With HSE06@PBE, we obtain for MoW3O12 (P4mm) (biaxial ε∥ = +1.5%, (001) plane) a calculated band-gap energy of 1.78 eV. Calculations on TiSi2C3 (I-4m2) (biaxial ε∥ = +1%, (001) plane) with r2SCAN meta-GGA yield a calculated band-gap energy of 1.13 eV. Calculations on Ga2SbAs (Pmm2) (-1% biaxial strain in the (001) plane) with GGA-PBE yield a calculated band-gap energy of 0.00 eV. In experiments on unstrained GaAs0.5Sb0.5 (alloy, F-43m), the band gap is 0.81 eV. Calculations on ZnGeN2 (R3m) (P = 12 GPa) with PW91 yield a calculated band-gap energy of 0.00 eV. As measured, ZnGeN2 (Pna21) at ambient pressure has a band gap of 3.2 eV (powder, diffuse reflectance at room temperature). With PBE0@PBE, we obtain for Ag4ClI3 (P3m1) (+2% strain applied along the [11-20] axis) a calculated band-gap energy of 2.83 eV. Calculations on LiSc2Pt (Fm-3m) with GGA-PBEsol yield a calculated band-gap energy of 0.00 eV. With PW91, we obtain for CdMgTe2 (P4/mmm) a calculated band-gap energy of 0.00 eV. With PW91, we obtain for polar orthorhombic HfO2 (Pca2_1) a calculated band-gap energy of 4.46 eV. Measurements on HfO2 (amorphous) find a band gap of 5.7 eV (electron energy loss spectroscopy). Calculations on ZB GaAs (biaxial ε∥ = -1%, (001) plane) with PBE0@PBE yield a calculated band-gap energy of 1.49 eV. In experiments on unstrained GaAs (F-43m), the band gap is 1.4 eV (300 K). With GGA-PBE, we obtain for a 2D sheet of TiZrS6 a calculated band-gap energy of 0.60 eV. Calculations on SnCdO2 (P4mm) with optB86b-vdW yield a calculated band-gap energy of 0.00 eV. With GGA-PBE, we obtain for AlGaAs2 (P3m1) a calculated band-gap energy of 0.69 eV.